DFT results

Formula, Space group, Case, Functional, Remark, Result, lab value
Ti₃AlN₂ MAX phase, -, -, r2SCAN+D3(BJ), -, density of states within about 0.4 eV of the Fermi energy 0.433 states/eV per atom, -
wurtzite BeTe, P63mc, "+1.5% biaxial strain in the (11-20) plane, other dimensions held", evGW0@r2SCAN, -, calculated band gap 3.33 eV, "unstrained BeTe (zincblende, F-43m): band gap = 2.7 eV"
Sc2Cd, P63/mmc, -, HSE06 hybrid DFT, without LO-TO splitting, maximum zone-center phonon frequency (no LO-TO splitting) 268 cm⁻¹, -
Au₂Cu, #139, -, DFT (PBEsol), -, density of states within about 0.2 eV of the Fermi energy 0.269 states/eV per atom; mean Fermi speed 10.50 10⁵ m/s; intraband plasma frequency ω_p (isotropic average) 8.158 eV; intraband plasma frequency ω_p (E ∥ ab) 8.151 eV; c-axis Drude plasma frequency 8.172 eV; directionally averaged resistivity–mean free path product 8.624 10⁻¹⁶ Ω m², -
LaNaOTe, P4/nmm, -, r2SCAN+D3(BJ)-ATM, -, effective mass of electrons 1.84 m_0, -
LiCd₂GaO₄, #121, -, DFT (PBEsol), -, effective mass of electrons 0.21 m_0, -
ordered Sc₀.₃₇₅In₀.₃₇₅Al₀.₂₅N, #10, -, DFT-LDA, -, "calculated direct gap E_g,dir 2.116 eV", -
wurtzite CdO, P63mc, -, MACE-MPA-0 (machine-learned potential), -, V/N 17.0 Å³ per atom, CdO (Fm-3m): volume = 12.95 Å³/atom (diffraction)
MnVCo₆Si₄, #12, -, SevenNet-0 (machine-learned potential), doubtful: it relaxed to a cell whose proportions differ from the given one's by over 8%, V/N 11.0 Å³ per atom, -
BaSrAuAs, #216, -, PBEsol+D3(BJ), -, m_h* (harmonic average over directions) 0.187 m_0, -
SrHgSi, #194, +0.8% [0001] uniaxial strain, DFT (PBEsol), -, V/N 25.6 Å³ per atom, -
ZrGeO₄, #20, -, HSE06 hybrid DFT, -, calculated band gap 6.34 eV, -
V₃Mo₂, #166, -1.5% [0001] uniaxial strain, DFT (PBEsol), -, density of states within about 0.2 eV of the Fermi energy 0.922 states/eV per atom; strain energy E_s 1.401 meV per atom; uniaxial normal stress (compression negative) -1.735 GPa, -
BaMoO₄, #11, -, r2SCAN meta-GGA, -, V/N 17.2 Å³ per atom, "BaMoO4 (I41/a): volume = 16.67 Å³/atom (298 K, diffraction)"
Nb3Rh, Pm-3n, "+1% uniaxial strain along [110], other dimensions held", DFT (PBEsol), -, frequency of the lowest Γ-point optical mode (negative values denote imaginary frequencies) 104.6 cm⁻¹, -
MgGaAlS₂Te₂, #1, -, r2SCAN meta-GGA, doubtful: two programs disagree under PBEsol, effective mass of electrons 0.52 m_0, -
orthorhombic SiSe₂, -, at 1 GPa, rev-vdW-DF2, -, frequency of the lowest Γ-point optical mode (negative values denote imaginary frequencies) 64.82 cm⁻¹; average lattice thermal conductivity at 300 K 5.144 W/(m·K); orientation-averaged phonon thermal conductivity at 300 K for isotopically pure material 5.386 W/(m·K), -
Ta₂RhCu, #123, -, HSE06 hybrid DFT, without LO-TO splitting, maximum zone-center phonon frequency (no LO-TO splitting) 210 cm⁻¹, -
CaRh₂ZnSi, #107, at 5 GPa, r2SCAN meta-GGA, -, lattice parameter a 4.169 Å; unit-cell edge length c 9.517 Å; theoretical density 6.814 g/cm3; average nearest-neighbor distance 2.490 Å; mean Zn-site bond distance (CN = 5) 2.474 Å, -
Hg5Se2Te3, R3m, on the lattice of Cd5Se2Te3, HSE12s+SOC, -, calculated band gap 0.00 eV, -
SrGaB₂O₆, #148, -, r2SCAN meta-GGA, without LO-TO splitting, maximum zone-center phonon frequency (no LO-TO splitting) 1237 cm⁻¹, -
AlB3N4, P-43m, "+3% uniaxial strain along [111], other dimensions held", HSE06 hybrid DFT, -, "calculated direct gap E_g,dir 4.944 eV", -
TiPtPd₂, #123, -, PET-OMAD-S (machine-learned potential), -, V/N 14.6 Å³ per atom, -
ZnIn₂Se₄, #111, +2% biaxial strain parallel to (001), HSE06 hybrid DFT, -, calculated band gap 1.73 eV, "unstrained ZnIn2Se4 (phase not stated): band gap = 1.82 eV (single crystal, photoelectric measurements)"
ordered SrSe₀.₆S₀.₂Te₀.₂, #8, -, BEEF-vdW, doubtful, effective mass of electrons 0.42 m_0, -
BaAu₂Sn, #166, -, DFT (PBEsol), -, V/N 27.0 Å³ per atom, -
LaYO₂BrI, #44, -, rVV10, -, V/N 23.6 Å³ per atom, -
ordered Ba₀.₅Sr₀.₅SnTe₂, #10, -, HSE06 hybrid DFT, doubtful: it includes the strain energy of another functional's geometry, ΔE_f -1.07 eV atom⁻¹, -
rhombohedral BiAlO₃, #161, -, r2SCAN meta-GGA, -, ΔE_f -2.26 eV atom⁻¹, -
Sr₃SSe₂, #164, -, vdW-DF3-opt2, -, effective mass of electrons 0.39 m_0, -
BaCu₂Si, #194, -, DFT-LDA, -, density of states within about 0.2 eV of the Fermi energy 0.395 states/eV per atom, -
B₄P₂AsSb, #160, -, DFT (PBEsol), -, "frequency of the lowest Γ-point optical mode (negative values denote imaginary frequencies) 93.45 cm⁻¹; orientationally averaged electronic relative permittivity ε_r,∞ 10.15; average lattice thermal conductivity at 300 K 172.6 W/(m·K); κ_lat ⊥ c at 300 K 224.4 W/(m·K); orientation-averaged phonon thermal conductivity at 300 K for isotopically pure material 201.2 W/(m·K); long-wavelength index of refraction (isotropic average) 3.187", -